NbSi in Cmmm was studied in DFT-PBEsol, where its density ρ equals 6.514 g cm⁻³, its mean nearest-neighbour (NN) spacing equals 2.582 angstrom, its length of lattice vector a equals 3.519 angstrom, its b-axis lattice constant equals 4.639 angstrom, its length of lattice vector c equals 3.779 angstrom and its average distance from the Nb site to its 12 nearest neighbors equals 2.828 angstrom.

diamond cubic elemental tin (+0.8% [001] uniaxial strain) was studied in DFT-PBE, where its DOS within ~0.2 eV of EF equals 0.088 states/eV per atom, its energy relative to the unstrained structure equals 0.244 meV per atom and its uniaxial tensile stress (negative in compression) equals 0.279 GPa.

Within HSE06@PBE, beta-trigermanium tetranitride (-0.5% equibiaxial strain in (0001)) is found to have a calculated direct gap Eg,dir of 3.249 eV.

Within DFT-PBEsol, SbGaBN3 in No. 8 is found to have a density ρ of 6.213 g cm⁻³, a mean nearest-neighbour (NN) spacing of 1.725 angstrom, a length of lattice vector a of 10.60 angstrom, a b-axis lattice constant of 2.973 angstrom, a length of lattice vector c of 4.440 angstrom and a conventional unit cell angle β of 111.0 °.

Within DFT-PBE, Zr4TiN5 in No. 12 is found to have an E_form of -1.73 eV atom⁻¹.

GeSn3S5Se3 in Pm was studied in DFT (LDA), where its calculated bandgap equals 0.37 eV.

As measured, unstrained WO3 (P21/c) has a density of 7.16 g/cm³ (specific gravity). As measured, unstrained WO3 (P6/mmm) has a = 7.298, c = 3.899 Å (diffraction). Within DFT-PBEsol, hexagonal tungstia in No. 191 (-3% equibiaxial strain in (10-10)) is found to have a length of lattice vector c of 3.694 angstrom, a density ρ of 6.724 g cm⁻³, a mean nearest-neighbour (NN) spacing of 1.870 angstrom, a minimum distance from O to its nearest neighbors of 1.847 angstrom, a longest O–neighbour distance in the first coordination sphere of 1.909 angstrom and a lattice strain perpendicular to the (10-10) planes of 0.997 %.

GdAg2Si2 in No. 139 was studied in DFT-PBEsol, where its maximum local spin moment equals 6.776 Bohr magnetons.

Within DFT-PBE, a 2D form of boron nitride (uniaxially strained by -2.4% along a shortest lattice vector) is found to have a calculated bandgap of 4.57 eV.

Within DFT-PBEsol, Rb3Sb2Cl9 in No. 150 (remark: without LO-TO splitting) is found to have a top zone-centre optical mode of 299 cm-1.

Ca2TiSnO6 in No. 87 was studied in rigid-ion Morse (force field), where its volume per atom equals 11.9 Å^3/atom.

Co3Au3Sn2 in No. 38 (-3% [100] uniaxial strain) was studied in DFT-PBEsol, where its calculated bandgap equals 0.00 eV.

Within DFT-PBEsol, TiMoC in No. 156 (+0.5% [0001] uniaxial strain) is found to have a length of lattice vector a of 2.984 angstrom, a length of lattice vector c of 4.801 angstrom, a density ρ of 6.988 g cm⁻³, a mean nearest-neighbour (NN) spacing of 2.102 angstrom, a minimum distance from Ti to its nearest neighbors of 2.098 angstrom and a longest Ti–neighbour distance in the first coordination sphere of 2.098 angstrom.

Within DFT-PBEsol, velikite (Cu2HgSnS4) is found to have a volume per atom of 20.9 Å^3/atom.

Within HSE06+D3(BJ), Li2TaAsO6 in No. 146 is found to have a calculated direct gap Eg,dir of 4.729 eV.

When BaSO3 (P21/m) is measured, the formation enthalpy is -282.6 kcal/mol (298 K). BaSO3 in P21/m was studied in SevenNet-0 (machine-learned potential), where its E_form equals -2.22 eV atom⁻¹.